First-principles data

L12 Fe3Pt (space group Pm-3m), +1% biaxial strain in the (111) plane
functional: DFT-PBEsol
mean atomic volume: 12.6 Å^3/atom
measured: unstrained Fe3Pt (Pm-3m): volume = 12.97 Å³/atom (diffraction)